Y2Ti3O9 (space group P-3c1)
functional: DFT-r2SCAN
E_form: -3.5 eV atom⁻¹

BaPd2Si2 (space group I4/mmm)
functional: DFT-r2SCAN
E_form: -0.7 eV atom⁻¹

BeCH4I2 (space group Ama2, orthorhombic)
functional: r2SCAN+D3
E_form: -0.4 eV atom⁻¹

beta-Se2Br2
functional: r2SCAN+D4
E_form: -0.1 eV atom⁻¹

CuCl (space group I4/m)
functional: DFT-r2SCAN
E_form: -0.5 eV atom⁻¹
measured: CuCl (F-43m): formation enthalpy -137 kJ/mol, or -0.71 eV/atom (298 K)

Ba4Sb2O (space group P4/nmm, tetragonal)
functional: DFT-r2SCAN
E_form: -1.8 eV atom⁻¹

Cs2KLaF6 (space group Fm-3m, cubic)
functional: DFT-r2SCAN
E_form: -3.5 eV atom⁻¹

La4Ge3 (space group I-43d, cubic)
functional: r2SCAN+rVV10
E_form: -1.0 eV atom⁻¹

AgBaO2 (space group P4/mmm, tetragonal)
functional: r2SCAN+rVV10
E_form: -1.7 eV atom⁻¹

RbAsSe2 (space group P-1, triclinic)
functional: r2SCAN+rVV10
E_form: -0.7 eV atom⁻¹

RuSb (space group P213, cubic)
functional: DFT-r2SCAN
E_form: 0.1 eV atom⁻¹

CuGe2P3 (space group Cc, monoclinic)
functional: DFT-HSE06
E_form: -0.1 eV atom⁻¹

KBe2Br3Cl2 (space group C2, monoclinic)
functional: r2SCAN+rVV10
E_form: -1.5 eV atom⁻¹

K2SeBr6 (space group Fm-3m, cubic)
functional: DFT-r2SCAN
E_form: -1.0 eV atom⁻¹

As2Se3 (space group R-3m, rhombohedral)
functional: vdW-DF3-opt2
E_form: -0.1 eV atom⁻¹
measured: As2Se3 (P21/c): formation enthalpy -85.9 kJ/mol (at 298 K, by fluorine combustion calorimetry)

Ra3BaPt2 (space group P3m1, trigonal)
functional: DFT-r2SCAN
E_form: -0.7 eV atom⁻¹